formula & space group & method & remark & formation energy [eV per atom] & measured \\
\hline
LiBO$_2$ & I-42d & r²SCAN & - & -2.61 & LiBO2 (P21/c): formation enthalpy -1022 kJ/mol (at 298 K) \\
Ti-Rh-Ir-Al compound TiRhIr$_2$Al$_8$ & P4/mmm & r²SCAN & - & -0.54 & - \\
MgHfGa2 & P4/mmm & r²SCAN & - & -0.37 & - \\
Cs$_2$TaOBrCl$_4$ & I4mm & LDA & - & -2.26 & - \\
calcium platinum boride CaPt$_3$B & P4mm & optPBE-vdW & - & -0.74 & - \\
lead hafnium zirconium oxide Pb$_2$HfZrO$_6$ & Imm2 & r²SCAN & - & -2.69 & - \\
In$_3$Al$_2$As$_2$Bi$_3$ & Imm2 & WC & doubtful: it includes the strain energy of another functional's geometry & -0.01 & - \\
Mo-Rh-Pt compound Mo$_4$Rh$_3$Pt & Cmm2 & GGA-PBEsol & - & -0.28 & - \\
Pt-Sn compound Pt$_8$Sn & I4/mmm & LDA & doubtful: it includes the strain energy of another functional's geometry & -0.14 & - \\
Ta-W-Ti compound Ta$_2$W$_2$Ti & C2/m & PET-MAD-S 1.6 (machine-learned potential) & - & -0.05 & - \\
Mg2GaSn & I4/mmm & r2SCAN+D3(BJ) & - & -0.12 & - \\
GaAl$_3$P$_2$Sb$_2$ & R3m & PBEsol+D3 & - & -0.22 & - \\
TlLa2MgN & P4/mmm & r²SCAN & - & -0.87 & - \\
Ga3AlSbP3 & Pm & MS-PBEl & - & -0.35 & - \\
iridium nickel germanide IrNiGe$_4$ & P4/mmm & SCAN & doubtful: it includes the strain energy of another functional's geometry & -0.29 & - \\
Al$_3$PAs$_2$ & P3m1 & SevenNet-l3i5 (machine-learned potential) & - & -0.54 & - \\
Sc-Zn-Al compound Sc$_2$Zn$_3$Al & Cm & r2SCAN+SOC & - & -0.45 & - \\
hafnium indium sulfide Hf$_2$InS & R3m & PET-MAD-S 1.6 (machine-learned potential) & - & -0.86 & - \\
NaPS & P2$_1$/m & GGA-PBEsol & - & -0.58 & - \\
In-Sn compound In$_3$Sn & Pmmn & rev-vdW-DF2 & doubtful: it includes the strain energy of another functional's geometry & 0.01 & - \\
vanadium aluminum germanide V$_6$AlGe & Pm-3 & MACE-MPA-0 (machine-learned potential) & - & -0.24 & - \\
Ag$_2$HgSiSeTe$_3$ & Cm & PBEsol+D3(BJ) & - & -0.03 & - \\
Pd$_2$GeSi & Fm-3m & LDA & - & -0.29 & - \\
potassium iridium sulfide KIrS$_2$ & R3m & GGA-PBEsol & - & -0.76 & - \\
Mg-Y-Ag compound MgY$_2$Ag & P4mm & AM05 & - & -0.12 & - \\
InGa$_3$Sb$_2$As$_2$ & Amm2 & OFR2 & - & -0.23 & - \\
silver tungsten sulfide Ag$_2$WS$_4$ & I-42m & LDA & - & -0.43 & - \\
Sr4PbTeSe4 & I4/m & MACE-MPA-0 (machine-learned potential) & - & -1.72 & - \\
Nb3WS8 & C2/m & HSE06+D3(BJ) & - & -1.08 & - \\
Hg7Cu & Fmmm & HSE06 & - & 0.09 & - \\
RbK3Zn2Se4 & Cm & HSE06 & - & -1.17 & - \\
TaWSi2C4 & P3m1 & rVV10 & doubtful: it includes the strain energy of another functional's geometry & 0.13 & - \\